First-principles data

With r2SCAN+rVV10, we obtain for C$_{4}$H$_{12}$AgNS$_{5}$ (Cc) a V/N of 12.2 Å^3/atom.
With r2SCAN meta-GGA, we obtain for Li$_{2}$TiTaIr$_{2}$Ga$_{2}$ (P-4m2) a V/N of 14.2 Å^3/atom.
With r2SCAN meta-GGA, we obtain for Sc$_{6}$Mg$_{5}$Zn (Cmmm) a V/N of 22.4 Å^3/atom.
Calculations on Nb$_{6}$Al$_{7}$ (R-3m) with r2SCAN meta-GGA yield a V/N of 16.3 Å^3/atom.
Calculations on Ba$_{2}$InAsSe$_{5}$ (Cmc2$_{1}$) with r2SCAN+rVV10 yield a V/N of 28.9 Å^3/atom.
Calculations on C$_{8}$H$_{10}$N$_{2}$ (P2$_{1}$/c) with r2SCAN+rVV10 yield a V/N of 8.5 Å^3/atom. Measurements on it find a volume of 9.35 Å³/atom (295 K, diffraction).
With r2SCAN+rVV10, we obtain for As$_{2}$P (Cm) a V/N of 23.0 Å^3/atom.
With r2SCAN meta-GGA, we obtain for Hf5Ir3 (P6122) a V/N of 19.0 Å^3/atom.
With r2SCAN meta-GGA, we obtain for BaCaLa2 (P4mm) a V/N of 44.9 Å^3/atom.
Calculations on Ba$_{3}$Ta$_{2}$Se$_{8}$ (P2) with r2SCAN+rVV10 yield a V/N of 28.2 Å^3/atom.
With r2SCAN meta-GGA, we obtain for CaRuPtSi$_{2}$ (I-4m2) a V/N of 16.9 Å^3/atom.
Calculations on (NH4)2C2O4·H2O (P21212) with r2SCAN+rVV10 yield a V/N of 7.8 Å^3/atom. Experiment gives it a volume of 8.12 Å³/atom (diffraction).